crystal & symmetry & case & functional & volume [Å³ per atom] & experiment \\
\hline
Y2Ni2Te & P-6m2 & +1% biaxial strain in the (0001) plane & DFT-r2SCAN & 22.5 & - \\
CaCO3 & C2/m & - & DFT-HSE06 & 12.0 & CaCO3 (R-3c): volume = 12.26 Å³/atom (diffraction) \\